formula & symmetry & system & method & result & measured \\
\hline
Se$_4$SiZn$_2$ & I$\bar{4}$2m, tetragonal & - & r2SCANh & calculated bandgap energy 3.2 eV & - \\
cesium metaphosphate & P2$_1$/c, monoclinic & - & r2SCAN+rVV10 & calculated bandgap energy 6.1 eV & - \\
AgLaO$_2$ & R$\bar{3}$m, rhombohedral & - & r2SCANh & calculated minimum direct energy gap 4.14 eV; mass density 5.97 g/cm^3; formation energy ΔE$_{cp}$ relative to the most competing phases -1 meV per atom & - \\
CaP$_4$RbRh$_4$ & P4/mmm, tetragonal & - & r²SCAN & net magnetic moment μ 0.0 Bohr magnetons per atom & - \\
double perovskite calcium orthotellurate & - & - & HSE06 & calculated bandgap energy 5.5 eV & - \\
Li2Mn2OS2 & I4/mmm & - & r²SCAN & heat of formation -1.4 eV/atom & - \\
FeO$_2$Rb$_3$ & P4$_2$/mnm, tetragonal & element: Fe & PBEsol+U+V (U and V by linear response) & maximum atomic moment m$_{max}$ within PBEsol+U+V 2.70 μ_B & - \\
PdTh & Pnma, orthorhombic & - & PBE & net magnetic moment μ 0.0 Bohr magnetons per atom & - \\
Rh$_3$Te$_8$ & R$\bar{3}$, rhombohedral & - & PBE & heat of formation -0.3 eV/atom & - \\
Ga$_3$Li$_{11}$ & P2/m, monoclinic & - & PBE & net magnetic moment μ 0.0 Bohr magnetons per atom & - \\
CCo$_3$Ga$_2$Mn$_3$ & P4$_2$/mmc, tetragonal & - & r²SCAN & mass density 7.81 g/cm^3; E$_{coh}$ 4.28 eV/atom; DOS at E$_F$ 0.34 per eV per atom & - \\
calcite-type indium borate & - & - & PBE & average volume per atom 11 Å³ per atom & volume 10.36 Å³/atom (296 K, diffraction) \\